DFT results

At the GW (G₀W₀@LDA) level, Ag4OS (P-43m) shows a computed band gap of 1.79 eV.
At the LDA level, LiAg7 (Fm-3m) shows a computed band gap of 0.00 eV.
According to revPBE, orthorhombic NbO4W (Cmmm) has a computed band gap of 0.00 eV.
Experiment gives O3W (P21/c) a band gap of 2.7 eV (n-type). At the PBEsol level, tetragonal O3W (P4/nmm) shows a computed band gap of 0.43 eV.
At the GW (G₀W₀@PBE) level, monoclinic Al2GaN4Sc (Pm) shows a computed band gap of 4.24 eV.
When unstrained Ge3LaRh (I4mm) is measured, the band gap is 0 eV (a metal, no gap). At the optB88-vdW level, tetragonal Ge3LaRh (I4mm) (+3% biaxial strain in the (110) plane) shows a computed band gap of 0.00 eV.
According to PBEsol, monoclinic Bi2In2Ni3 (C2/m) (+1.2% biaxial strain in the (010) plane) has a computed band gap of 0.00 eV.
At the optB88-vdW level, monoclinic NbO5Ta (C2/m) shows a computed band gap of 1.88 eV.
At the LDA level, trigonal C2MoSi (P3m1) (+2.4% biaxial strain in the (0001) plane, other dimensions held) shows a computed band gap of 0.00 eV.
At the HSEsol level, rhombohedral Sb2Se2Te (R-3m) (on the lattice of Ga2Se2Te) shows a computed band gap of 0.00 eV.
Experiment gives unstrained MgSiN2 (wurtzite-type superstructure, orthorhombic, Pna21) a band gap of 5.6 eV (powder, X-ray absorption and emission spectroscopy). At the HSE06 level, chalcopyrite MgSiN2 (I-42d) (+1.6% uniaxial strain along [001]) shows a computed band gap of 4.69 eV.
According to PBEsol, SnGeSeS3 (P1) has a computed band gap of 1.71 eV.
According to HSE06@PBE, rhombohedral AlInO3 (R3m) (+1.6% uniaxial strain along [0001]) has a computed band gap of 3.60 eV.
At the r2SCAN+rVV10 level, trigonal Ge2PbSi (P3m1) (+2.4% shear strain between [11-20] and [1-100]) shows a computed band gap of 0.00 eV.
At the LAK level, MgY2O4 (I4/mmm) (at 4 GPa) shows a computed band gap of 3.72 eV.
According to PBE+D3(BJ), monoclinic As2Cl2GeSi (C2) (+0.75% biaxial strain in the (001) plane) has a computed band gap of 0.89 eV.